{"compound": "orthorhombic SrCuO₂", "method": "PBEsol", "calculated band gap [eV]": 0.00, "observed": "optical gap 1.42 eV (roughly, for light polarised along the Cu–O chains, at 300 K, by optical absorption and photoreflectance, on a single crystal)"}
{"compound": "TiNbIr₂SiGe", "space_group": "P3m1, No. 156", "system": "superlattice period 1 + 1", "method": "HSE06", "calculated band gap [eV]": 0.00}
{"compound": "NdHg", "space_group": "Pm-3m, No. 221", "method": "LDA+U", "calculated band gap [eV]": 0.00}
{"compound": "Ga2Se2S", "space_group": "I41md", "method": "B3LYP", "calculated band gap [eV]": 3.10}
{"compound": "CsKRbAu₃As₂", "space_group": "R-3m, No. 166", "system": "superlattice period 2 + 2", "method": "LDA", "calculated band gap [eV]": 1.20}
{"compound": "ordered Zr₀.₅Ti₀.₅MoMgC", "space_group": "P3m1, No. 156", "system": "superlattice period 2 + 2", "method": "LDA", "calculated band gap [eV]": 0.00}
{"compound": "Nb₂C", "space_group": "P-3m1, No. 164", "method": "PBEsol+SOC", "calculated band gap [eV]": 0.00, "observed": "NbC0.5 (alloy, orthorhombic): band gap 0 eV (a metal, no gap)"}
{"compound": "ordered Sn₀.₁₂₅Ge₀.₁₂₅Si₀.₇₅", "space_group": "I-4, No. 82", "system": "superlattice period 1 + 1", "method": "HSE06", "calculated band gap [eV]": 1.06}
{"compound": "BaSr3In4P4", "space_group": "I4mm", "method": "PBEsol", "calculated band gap [eV]": 0.00}
{"compound": "BaMgSbH", "space_group": "P4/nmm, No. 129", "method": "GLLB-SC", "calculated band gap [eV]": 2.10}
{"compound": "CsCdBr3", "space_group": "P63/mmc", "method": "DD-r2SCANH", "calculated band gap [eV]": 5.58, "observed": "optical gap 4.1 eV (experimental value quoted from earlier work)"}
{"compound": "AgAuIn2", "space_group": "P21/c", "system": "2 + 2 superlattice", "method": "HSE06", "calculated band gap [eV]": 0.00}
{"compound": "LuScH₂Br₄", "space_group": "P-3m1, No. 164", "system": "superlattice period 2 + 2", "method": "MS0", "calculated band gap [eV]": 3.17}
{"compound": "WO₂", "space_group": "Pnma, No. 62", "method": "HSE06", "remark": "doubtful", "calculated band gap [eV]": 0.57}
{"compound": "MgAlB₄", "space_group": "P6/mmm, No. 191", "system": "superlattice period 1 + 1", "method": "HSE06", "calculated band gap [eV]": 0.00, "observed": "MgAlB4 (phase not stated): band gap 0 eV (a metal, no gap)"}
{"compound": "RuPtCuAl₃", "space_group": "Cmmm, No. 65", "system": "superlattice period 2 + 2", "method": "r2SCAN", "calculated band gap [eV]": 0.00}
{"compound": "ordered Cu₃Si₀.₅Ge₀.₅", "space_group": "Pmm2, No. 25", "system": "superlattice period 1 + 1", "method": "r2SCAN", "calculated band gap [eV]": 0.00}
{"compound": "CoIrAl₂", "space_group": "P4/mmm, No. 123", "system": "superlattice period 3 + 3", "method": "r2SCAN", "calculated band gap [eV]": 0.00}
{"compound": "Be₄CoAl", "space_group": "F-43m, No. 216", "method": "mBJ", "calculated band gap [eV]": 0.30}
{"compound": "LaCoGa₂Bi", "space_group": "P4/mmm, No. 123", "method": "HSEsol", "calculated band gap [eV]": 0.00}
{"compound": "SiGeSe2S2", "space_group": "P1", "system": "1 + 1 superlattice", "method": "HSE06+D3", "calculated band gap [eV]": 2.92}
{"compound": "ordered PbSe₀.₅S₀.₅", "space_group": "R-3m, No. 166", "system": "superlattice period 2 + 2", "method": "GW (G0W0 from PBEsol)", "calculated band gap [eV]": 0.76, "observed": "PbSe0.5S0.5 (alloy, Fm-3m): band gap 0.33 eV (300 K)"}
{"compound": "SnPbSb₂O₄ICl", "space_group": "Cm, No. 8", "system": "superlattice period 2 + 2", "method": "B1WC", "calculated band gap [eV]": 2.73}
{"compound": "MgIrRuCoC", "space_group": "Pmm2, No. 25", "system": "superlattice period 4 + 4", "method": "PBEsol", "calculated band gap [eV]": 0.00}